First-principles data

According to HSE06@PBE, InGa3O6 (Cm) (+1.5% uniaxial strain along [010]) has a computed direct band gap of 3.231 eV. In experiments on In0.5Ga1.5O3 (alloy, monoclinic beta-Ga2O3 type (dominant), C2/m), the band gap is 4.55 eV (film).

At the SevenNet-l3i5 (machine-learned potential) level, Al2 Ga1 In1 N3 Sb1 (P1) shows a bulk elastic modulus of 62 GPa.

At the PET-OMat-S (machine-learned potential) level, Ga3P2As (P3m1) (+5.4% shear strain between [1-100] and [0001]) shows a total energy per atom referenced to zero strain of 8.195 meV atom⁻¹ and a shear stress τ of 2.251 GPa.

According to PBEsol, Bi1 O3 Sc1 (Pnma) (uniaxial strain ε = -3% along [100]) has a total energy per atom referenced to zero strain of 7.029 meV atom⁻¹ and a stress along the uniaxial loading direction (positive for tension) of -5.527 GPa.